DFT results

LDA predicts that InC (Fm-3m) (same cell size and shape as InN) has a bulk modulus of 209 GPa.
PBE gives PdPtSbBi (P3m1) a bulk modulus of 104 GPa.
non-SCC DFTB (tight binding) predicts that α-cristobalite silica (P41212) has a bulk modulus of 16 GPa. In the lab, SiO2 (P41212) shows a bulk modulus of 11.5 GPa (single crystal, X-ray diffraction under pressure).
r²SCAN gives cinnabar-type cadmium telluride a bulk modulus of 45 GPa. Measurements on CdTe (zincblende, F-43m) find a bulk modulus of 42.4 GPa.